Simulation summary

Compound, Space group, Case, Theory, Result, measured
Sn2SeO5, P-421c, -, HSE06 hybrid DFT, "calculated direct gap Eg,dir 4.071 eV", -
2H-SnS2, P-3m1, +1.2% shear strain between [1-100] and [11-20], TASK, "calculated direct gap Eg,dir 2.743 eV", unstrained SnS2 (P-3m1): smallest direct gap 2.88 eV (optical measurement)
Al₃TeSe₂, C2/m, fixed Ga₃TeSe₂ cell, DFT-LDA, "calculated direct gap Eg,dir 1.641 eV", -
C₃H₅Cl₅NNb, Pna2₁, -, HISS, "calculated direct gap Eg,dir 4.138 eV", -
Pb2SeS, P4/mmm, +4.5% shear strain between [001] and [110], CAM-B3LYP, "calculated direct gap Eg,dir 2.996 eV; ΔE vs. the undeformed cell 4.048 meV/atom; shear stress τ 1.002 GPa", "unstrained PbS0.5Se0.5 (alloy, Fm-3m): band gap 0.33 eV (300 K)"
InGaAl₂N₄, C2/m, -, HSE06 hybrid DFT, "calculated direct gap Eg,dir 3.543 eV", -
SnTiO3, Amm2, -, MS2, "calculated direct gap Eg,dir 1.802 eV", -
C₂H₇N₃O₂, P1̄, -1.2% equibiaxial strain in (010), B3LYP, "calculated direct gap Eg,dir 5.492 eV", -
HfO2, Pca21, -0.75% uniaxial strain along [001], HSE06 hybrid DFT, "calculated direct gap Eg,dir 6.370 eV; harmonic mean of the directional hole effective masses 1.854 mₑ; ΔE vs. the undeformed cell 0.713 meV/atom; uniaxial stress (tension positive) -2.711 GPa", "unstrained HfO2 (monoclinic, P21/c): smallest direct gap 5.61 eV (powder, 300 K, diffuse reflectance)"
C₆H₆Se₆, P2₁/c, -, r²SCANh, "calculated direct gap Eg,dir 2.835 eV", -
Lu2SSe2, Immm, -2% uniaxial strain along [001], DFT-LDA, "calculated direct gap Eg,dir 1.322 eV", -
Ru₂As₃P, Pm, -, r2SCAN meta-GGA, "calculated direct gap Eg,dir 0.966 eV", -